Calculations on the (11-20) facet of Ga3AlP3Sb (space group R3m, No. 160) (thickness t = 9.9 Å) with LDA (remark: doubtful: it includes the strain energy of another functional's geometry) yield a surface energy of 0.78 J/m2.
Calculations on a two-dimensional (2D) nanosheet of ε-InSe (space group P-6m2, No. 187) (layer count 1) with HSE06@PBE yield a calculated smallest direct gap of 2.365 eV. In the lab, InSe (P-6m2) shows an optical gap of 2.84 eV (film, 1 layer, 300 K, photoluminescence).
With r2SCAN, we obtain for a neutral Zr-on-Nb antisite in ZrNbN2 (space group P63mc) (32-atom cell) a mean outward shift of the defect site's first shell of neighbours of 0.011 Å and a largest shift of a host atom of 0.067 Å.
With PBEsol, we obtain for the (100) facet of CoPt4Ni4 (space group I4/mmm, No. 139) (thickness t = 15.8 Å) a surface energy of 2.51 J/m2.
Calculations on the (100) facet of Ta2NbMo5 (space group I4/mmm, No. 139) (thickness t = 6.7 Å) with r2SCAN yield a density of states within about 0.2 eV of the Fermi level of 1.053 states/eV per atom.
With r2SCAN, we obtain for the point defect Se(i)[0] in K2PbZrSe4 (space group P2/m, No. 10) (32-atom cell, chemical potentials of the pure elements) a formation energy of 1.29 eV.
Calculations on the point defect Cr(i)[0] in FrCrN2 (space group Fd-3m, No. 227) (periodic cell with 32 atoms) with HSE06 yield a density of states within about 0.4 eV of the Fermi level of 0.151 states/eV per atom, a spin polarisation near the Fermi level of 99.92 %, a net spin moment of the cell of 12 μB and a largest spin moment on one atom of 2.997 μB.
Calculations on Nb substituting for W in HfW4O12 (space group I4/mmm) (1 in 16) with PBEsol yield a substitution energy of -2.12 eV.
Calculations on Pd14BiPbAs4 (space group Cmmm, No. 65) with MACE-MPA-0 (machine-learned potential) yield a volume of 17.4 Å³/atom.
Calculations on a two-dimensional (2D) nanosheet of Bi2Sb2Se3Te3 (space group P2/m, No. 10) (layer count 1) with HISS+SOC yield a calculated band gap of 0.60 eV.
Calculations on Zr4N (space group Cmce, No. 64) with PET-OMat-S (machine-learned potential) yield a bulk modulus of 113 GPa.
With PBEsol, we obtain for the (100) surface of Ca5LaN4 (space group C2/m) (15.2 Å film) a density of states within about 0.2 eV of the Fermi level of 0.349 states/eV per atom.